TeOF2 (P21)
functional: DFT (r2SCAN)
maximum phonon frequency ω_max at the Gamma point (no NAC): 807 1/cm
dominant Raman peak position (120–400 cm⁻¹ window): 371 1/cm
Raman scattering efficiency of the strongest peak in the 120–400 cm⁻¹ range: 62.5 10⁻⁹ per cm and steradian
total Raman efficiency S_tot in the 120–400 cm⁻¹ window without LO lines: 390.6 10⁻⁹ per cm and steradian
area of the most intense Raman band in the 120–400 cm⁻¹ range as a percentage of the full-spectrum area: 5 %

Sr₂HgF₆ (Immm, no. 71)
functional: DFT (r2SCAN)
maximum phonon frequency ω_max at the Gamma point (no NAC): 350 1/cm
dominant Raman peak position (120–400 cm⁻¹ window): 350 1/cm
Raman scattering efficiency of the strongest peak in the 120–400 cm⁻¹ range: 32.9 10⁻⁹ per cm and steradian
total Raman efficiency S_tot in the 120–400 cm⁻¹ window without LO lines: 105.8 10⁻⁹ per cm and steradian
area of the most intense Raman band in the 120–400 cm⁻¹ range as a percentage of the full-spectrum area: 22 %

baddeleyite-type ScOF
functional: DFT (r2SCAN)
maximum phonon frequency ω_max at the Gamma point (no NAC): 677 1/cm
dominant Raman peak position (120–400 cm⁻¹ window): 359 1/cm
Raman scattering efficiency of the strongest peak in the 120–400 cm⁻¹ range: 61.3 10⁻⁹ per cm and steradian
total Raman efficiency S_tot in the 120–400 cm⁻¹ window without LO lines: 172.4 10⁻⁹ per cm and steradian
area of the most intense Raman band in the 120–400 cm⁻¹ range as a percentage of the full-spectrum area: 21 %

GeOCl2 (Cmc21)
functional: DFT (r2SCAN)
maximum phonon frequency ω_max at the Gamma point (no NAC): 896 1/cm
dominant Raman peak position (120–400 cm⁻¹ window): 220 1/cm
Raman scattering efficiency of the strongest peak in the 120–400 cm⁻¹ range: 34.6 10⁻⁹ per cm and steradian
total Raman efficiency S_tot in the 120–400 cm⁻¹ window without LO lines: 101.2 10⁻⁹ per cm and steradian
area of the most intense Raman band in the 120–400 cm⁻¹ range as a percentage of the full-spectrum area: 8 %

NaYCl₄ (P2/c, no. 13)
functional: r²SCAN+rVV10
maximum phonon frequency ω_max at the Gamma point (no NAC): 305 1/cm
dominant Raman peak position (120–400 cm⁻¹ window): 305 1/cm
Raman scattering efficiency of the strongest peak in the 120–400 cm⁻¹ range: 26.4 10⁻⁹ per cm and steradian
total Raman efficiency S_tot in the 120–400 cm⁻¹ window without LO lines: 90.5 10⁻⁹ per cm and steradian
area of the most intense Raman band in the 120–400 cm⁻¹ range as a percentage of the full-spectrum area: 14 %

RbPtTl4Se2 (P4/mmm)
functional: r²SCAN+rVV10
maximum phonon frequency ω_max at the Gamma point (no NAC): 138 1/cm
lowest optical phonon frequency: 26 1/cm
ν(Rb) for oscillation in unison with its own images: 44 1/cm

In(H₂PO₂)₃ (R3̄, no. 148)
functional: DFT (r2SCAN)
maximum phonon frequency ω_max at the Gamma point (no NAC): 2504 1/cm
dominant Raman peak position (700–1400 cm⁻¹ window): 1077 1/cm
Raman scattering efficiency of the strongest peak in the 700–1400 cm⁻¹ range: 61.0 10⁻⁹ per cm and steradian
total Raman efficiency S_tot in the 700–1400 cm⁻¹ window without LO lines: 167.7 10⁻⁹ per cm and steradian
area of the most intense Raman band in the 700–1400 cm⁻¹ range as a percentage of the full-spectrum area: 9 %

SrTi₃Sn₅ (P6/mmm, no. 191)
functional: DFT (r2SCAN)
maximum phonon frequency ω_max at the Gamma point (no NAC): 275 1/cm
lowest optical phonon frequency: 58 1/cm
ν(Sr) for oscillation in unison with its own images: 79 1/cm

TaH₂ (Fm3̄m, no. 225)
functional: DFT (r2SCAN)
maximum phonon frequency ω_max at the Gamma point (no NAC): 1312 1/cm
lowest optical phonon frequency: 1056 1/cm
local-mode frequency of hydrogen with the rest of the lattice clamped: 1188 1/cm

Cs₃PdH (Pm3̄m, no. 221)
functional: DFT (r2SCAN)
maximum phonon frequency ω_max at the Gamma point (no NAC): 642 1/cm
ν (strongest IR line): 642 1/cm
fraction of the total IR intensity in the strongest line: 95 %
integrated intensity of the strongest infrared band: 4318 km/mol per formula unit
total integrated infrared absorption intensity per unit volume: 23.41 km/mol per Å³

RbSeO₂F (P2₁/m, no. 11)
functional: DFT (r2SCAN)
maximum phonon frequency ω_max at the Gamma point (no NAC): 908 1/cm
dominant Raman peak position (120–400 cm⁻¹ window): 392 1/cm
Raman scattering efficiency of the strongest peak in the 120–400 cm⁻¹ range: 221.8 10⁻⁹ per cm and steradian
total Raman efficiency S_tot in the 120–400 cm⁻¹ window without LO lines: 306.9 10⁻⁹ per cm and steradian
area of the most intense Raman band in the 120–400 cm⁻¹ range as a percentage of the full-spectrum area: 43 %

N-phase NaNbO₃
functional: r²SCAN+rVV10
maximum phonon frequency ω_max at the Gamma point (no NAC): 921 1/cm
dominant Raman peak position (120–400 cm⁻¹ window): 263 1/cm
Raman scattering efficiency of the strongest peak in the 120–400 cm⁻¹ range: 1377.3 10⁻⁹ per cm and steradian
total Raman efficiency S_tot in the 120–400 cm⁻¹ window without LO lines: 4841.6 10⁻⁹ per cm and steradian
area of the most intense Raman band in the 120–400 cm⁻¹ range as a percentage of the full-spectrum area: 17 %

Li2CN2 (I4/mmm)
functional: DFT (r2SCAN)
maximum phonon frequency ω_max at the Gamma point (no NAC): 2057 1/cm
dominant Raman peak position (120–400 cm⁻¹ window): 290 1/cm
Raman scattering efficiency of the strongest peak in the 120–400 cm⁻¹ range: 90.7 10⁻⁹ per cm and steradian
total Raman efficiency S_tot in the 120–400 cm⁻¹ window without LO lines: 91.9 10⁻⁹ per cm and steradian
area of the most intense Raman band in the 120–400 cm⁻¹ range as a percentage of the full-spectrum area: 42 %
experimental value: highest zone-centre phonon 2035 cm⁻¹ (powder, diffuse-reflectance FTIR)

Li2ZnGeO4 (Pmn21)
functional: r²SCAN+rVV10
maximum phonon frequency ω_max at the Gamma point (no NAC): 766 1/cm
frequency ω of the phonon with the highest Raman intensity: 742 1/cm
Raman scattering efficiency of the strongest peak above 50 cm⁻¹: 79.6 10⁻⁹ per cm and steradian
total Raman dS/dΩ (non-LO modes with ω > 50 cm⁻¹): 212.1 10⁻⁹ per cm and steradian
Raman peak area ratio A_strongest/A_total for non-LO modes above 50 cm⁻¹: 38 %

KAlBr₄ (P2₁2₁2₁, no. 19)
functional: DFT (r2SCAN)
maximum phonon frequency ω_max at the Gamma point (no NAC): 421 1/cm
dominant Raman peak position (120–400 cm⁻¹ window): 209 1/cm
Raman scattering efficiency of the strongest peak in the 120–400 cm⁻¹ range: 110.2 10⁻⁹ per cm and steradian
total Raman efficiency S_tot in the 120–400 cm⁻¹ window without LO lines: 117.1 10⁻⁹ per cm and steradian
area of the most intense Raman band in the 120–400 cm⁻¹ range as a percentage of the full-spectrum area: 43 %

ZrSiO₄ (I4₁/amd, no. 141)
functional: DFT (r2SCAN)
maximum phonon frequency ω_max at the Gamma point (no NAC): 1011 1/cm
dominant Raman peak position (700–1400 cm⁻¹ window): 1011 1/cm
Raman scattering efficiency of the strongest peak in the 700–1400 cm⁻¹ range: 101.4 10⁻⁹ per cm and steradian
total Raman efficiency S_tot in the 700–1400 cm⁻¹ window without LO lines: 111.1 10⁻⁹ per cm and steradian
area of the most intense Raman band in the 700–1400 cm⁻¹ range as a percentage of the full-spectrum area: 33 %
experimental value: highest zone-centre phonon 1008 cm⁻¹ (zircon, tetragonal, Raman spectroscopy)

ZrTi₂H₄ (Fd3̄m, no. 227)
functional: DFT (r2SCAN)
maximum phonon frequency ω_max at the Gamma point (no NAC): 1457 1/cm
lowest optical phonon frequency: 159 1/cm
ν(H) for oscillation in unison with its own images: 1241 1/cm

PbScBr₄F (C2/m, no. 12)
functional: r²SCAN+rVV10
maximum phonon frequency ω_max at the Gamma point (no NAC): 489 1/cm
dominant Raman peak position (120–400 cm⁻¹ window): 133 1/cm
Raman scattering efficiency of the strongest peak in the 120–400 cm⁻¹ range: 300.2 10⁻⁹ per cm and steradian
total Raman efficiency S_tot in the 120–400 cm⁻¹ window without LO lines: 635.1 10⁻⁹ per cm and steradian
area of the most intense Raman band in the 120–400 cm⁻¹ range as a percentage of the full-spectrum area: 25 %

Li₇Pb₂ (P3̄m1, no. 164)
functional: DFT (r2SCAN)
maximum phonon frequency ω_max at the Gamma point (no NAC): 351 1/cm
lowest optical phonon frequency: 45 1/cm
r.m.s. frequency √⟨ω²⟩ of the vibrational modes: 251 1/cm

La₃O₄Cl (P4/mmm, no. 123)
functional: DFT (r2SCAN)
maximum phonon frequency ω_max at the Gamma point (no NAC): 526 1/cm

Cs₂PdCl₂F₃ (P4/mmm, no. 123)
functional: DFT (r2SCAN)
maximum phonon frequency ω_max at the Gamma point (no NAC): 547 1/cm

KVO3 (Pbcm)
functional: DFT (r2SCAN)
maximum phonon frequency ω_max at the Gamma point (no NAC): 1001 1/cm
dominant Raman peak position (700–1400 cm⁻¹ window): 972 1/cm
Raman scattering efficiency of the strongest peak in the 700–1400 cm⁻¹ range: 291.6 10⁻⁹ per cm and steradian
total Raman efficiency S_tot in the 700–1400 cm⁻¹ window without LO lines: 336.3 10⁻⁹ per cm and steradian
area of the most intense Raman band in the 700–1400 cm⁻¹ range as a percentage of the full-spectrum area: 35 %

TiCoP (Pnma)
functional: DFT (r2SCAN)
maximum phonon frequency ω_max at the Gamma point (no NAC): 436 1/cm
lowest optical phonon frequency: 155 1/cm
r.m.s. frequency √⟨ω²⟩ of the vibrational modes: 299 1/cm

LaAu₂Cd₃ (P6/mmm, no. 191)
functional: DFT (r2SCAN)
maximum phonon frequency ω_max at the Gamma point (no NAC): 195 1/cm
lowest optical phonon frequency: 27 1/cm
ν(La) for oscillation in unison with its own images: 82 1/cm